Computed values

According to DFT-HSE06, wurtzite BeO (space group P63mc, No. 186) ([1-100] axis strained uniaxially by +1.2%) has a calculated Eg (direct) of 9.430 eV. Experimentally, unstrained BeO (wurtzite, P63mc) has a band gap of 10.6 eV.
According to DFT-HSE06, Ti6CuPd (space group Pm-3, No. 200) has a calculated bandgap energy of 0.0 eV.
According to DFT-PBEsol, Nb5Rh (space group P2/m, No. 10) has a DOS within ~0.4 eV of EF of 0.837 states/eV per atom.
At the LAK level, ZrTa5Pt2 (space group P-4m2) shows an enthalpy of formation of -0.5 eV per atom.
According to DFT-PBEsol, K2TlTaSe4 (space group I-42m, No. 121) has an ε(0) of 13.
According to DFT-r2SCAN, Ba2SrCaS4 (space group P2/m, No. 10) has a unit-cell edge length a of 7.520 Å, a lattice constant b of 4.343 Å, a cell length c of 7.556 Å, a volumetric mass density of 3.784 g/cm^3, an average distance from each atom to its closest neighbor of 3.022 Å and a β angle of the conventional unit cell of 109.4 degrees.
At the DFT-PBEsol level, W3TiC2Si2 (space group P3m1, No. 156) shows a lowest Γ-point phonon frequency excluding acoustic modes (imaginary reported as negative) of 77.45 1/cm, a ρab (phonon-limited, 300 K) of 50.17 μΩ-cm, a phonon-limited electrical resistivity ρc at 300 K of 81.35 μΩ-cm, an electron-phonon coupling constant λ of 1.162 and a mean free path of electrons at 300 K of 2.423 nm.
At the DFT-PBEsol level, Nb2Ta2CN2 (space group Imm2, No. 44) shows an atomic volume of 12 Å³/atom.
At the r²SCAN+D3(BJ) level, 2H-WS2 (remark: doubtful: two programs disagree under rev-vdW-DF2) shows an orientation-averaged phonon thermal conductivity at 300 K for isotopically pure material of 177.3 W/mK.
At the DFT-HSE06 level, Bi2Ge2O7 (space group C2/m, No. 12) (using the Bi2Si2O7 cell parameters) shows a calculated Eg (direct) of 3.126 eV.
According to EAM (force field), TiAg5 (space group P4/mmm, No. 123) has a lowest Γ-point phonon frequency excluding acoustic modes (imaginary reported as negative) of 55.04 1/cm.
According to DFT-PBEsol, NiZnGa (space group Imma, No. 74) has a lowest Γ-point phonon frequency excluding acoustic modes (imaginary reported as negative) of 49.56 1/cm.
At the DFT-PBEsol level, zinc-blende BeS (space group F-43m) shows an atomic volume of 14 Å³/atom.
At the DFT-PBEsol level, zircon-type BiVO4 (under biaxial strain of +1.6% in the (001) plane, other dimensions fixed) (remark: without LO-TO splitting) shows a highest Γ-point phonon frequency of 842 1/cm. In the lab, unstrained BiVO4 (I41/amd) shows a highest zone-centre phonon of 858 cm⁻¹ (Raman).
According to DFT-PBEsol, Fe7Al2 (space group P-3m1) (at 6 GPa) has an atomic volume of 11 Å³/atom.
At the PBEsol+DMFT level, VPd2Au (space group Fmmm) shows a maximum PM-phase persistent d-shell moment of 1.655 Bohr magnetons, a max. d-shell μ_inst of 2.450 Bohr magnetons and a quasi-particle mass in units of the bare band mass of 2.749.